First-principles data

## Mn3Sn in Pm-3m
SevenNet-0 (machine-learned potential) results
remark: not the ground state; without LO-TO splitting
maximum zone-center phonon frequency (no LO-TO splitting): 236 1/cm

## half-Heusler TiPdGe
vdW-DF2 results
remark: without LO-TO splitting
maximum zone-center phonon frequency (no LO-TO splitting): 207 1/cm

## lutetium monotelluride in P6̄m2, on the lattice of ZrTe
LDA results
remark: without LO-TO splitting
maximum zone-center phonon frequency (no LO-TO splitting): 207 1/cm

## Ga₂AlP₂As in Imm2, +3% biaxial strain in the (010) plane
PBEsol results
remark: without LO-TO splitting
maximum zone-center phonon frequency (no LO-TO splitting): 411 1/cm

## Ba₃La₄O₉ in R3
r2SCAN results
remark: without LO-TO splitting
maximum zone-center phonon frequency (no LO-TO splitting): 595 1/cm

## Ga₃NP₂ in P6₃mc
PBEsol results
remark: without LO-TO splitting
maximum zone-center phonon frequency (no LO-TO splitting): 587 1/cm

## orthorhombic antimony(III) selenide in Pnma, +1% uniaxial strain along [001]
MACE-MPA-0+D3(BJ) (machine-learned potential) results
remark: without LO-TO splitting
maximum zone-center phonon frequency (no LO-TO splitting): 203 1/cm
lab value: unstrained Sb2Se3 (orthorhombic Pbnm, Pnma): highest zone-centre phonon = 213.3 cm⁻¹ (single crystal, Raman spectroscopy)

## VMnGa in I4mm, +1.5% uniaxial strain along [001], other dimensions held
HSE06 results
remark: without LO-TO splitting
maximum zone-center phonon frequency (no LO-TO splitting): 393 1/cm